| Compound | Space group | Method | Result | experimental value |
|---|---|---|---|---|
| ThRu2Zn2 intermetallic | I4/mmm, no. 139 | r2SCAN | density 10.24 g/cm³; cohesive energy 4.53 eV/atom; states at Fermi level 0.23 per eV per atom | - |
| TlBS2 | R-3m, no. 166 | r²SCAN+rVV10 | volume 20.5 Å³/atom | volume = 20.49 Å³/atom (diffraction) |
| palladium germanide (PdGe) | P213, no. 198 | r2SCAN | magnetic moment 0.00 μB/atom | - |
| Be2(SCN)2S | P-3m1, no. 164 | r²SCAN+rVV10 | magnetic moment 0.00 μB/atom | - |